Calculated properties

SmHg2 [P6/mmm] by DFT-r2SCAN (remark: 4f moments left out; the magnetic order is undecided) → net moment 0.07 μB/atom
rhombohedral Cs3Cu3Sb2 (cesium copper antimonide) [R-3m] by DFT-r2SCAN → density 4.93 g/cm³, energy above competing phases 88 meV/atom, cohesive energy 2.64 eV/atom
orthorhombic HfVMo intermetallic [Imma] by DFT-PBE → density 10.49 g/cm³, energy above competing phases -59 meV/atom, cohesive energy 6.18 eV/atom, states at Fermi level 1.18 per eV per atom
spinel CuFeCr4S8 by DFT-r2SCAN → net moment 0.50 μB/atom; vs expt.: Fe0.5Cu0.5Cr2S4 (alloy, F-43m): saturation moment per atom = 0.4571 μB (4 K, SQUID magnetometry)
Ba2Mn3CdAs4 [C222] by DFT-r2SCAN → density 5.81 g/cm³, energy above competing phases 40 meV/atom, cohesive energy 3.54 eV/atom
Ba4SnTeS4 [I4/mmm] by DFT-r2SCAN → density 4.60 g/cm³, energy above competing phases 49 meV/atom, cohesive energy 4.50 eV/atom
orthorhombic BeSiF6 [Imm2] by DFT-HSE06 → net moment 0.00 μB/atom
hexagonal VMoN2 (vanadium molybdenum nitride) [P-6m2] by DFT-PBE → density 7.71 g/cm³, cohesive energy 6.32 eV/atom, states at Fermi level 0.49 per eV per atom
cubic ScPd6Bi intermetallic [Fm-3m] by DFT-r2SCAN → density 11.30 g/cm³, energy above competing phases 28 meV/atom, cohesive energy 4.39 eV/atom, states at Fermi level 0.30 per eV per atom
AgMg2InTe4 [P-42m] by HSEsol → calculated least direct gap 1.54 eV, density 4.93 g/cm³, energy above competing phases 13 meV/atom
tetragonal W3Ru4SnB2 (tungsten ruthenium tin boride) [P4/mbm] by DFT-PBE → bulk modulus 270 GPa
tetragonal GdTiGe (gadolinium titanium germanide) [I4/mmm] by DFT-PBE → net moment 2.92 μB/atom; vs expt.: saturation moment per atom = 2.333 μB (polycrystal, 10 K, saturation magnetisation)